CaCd2As2 (P-3m1), -1.5% biaxial strain in the (0001) plane by DFT-PBE => volume 24.3 Å³/atom; vs observed: unstrained CaCd2As2 (P-3m1): volume = 23.99 Å³/atom (diffraction)
hexagonal TaNbSe2Te2 (P-6m2) by rev-vdW-DF2 => formation enthalpy -0.60 eV atom⁻¹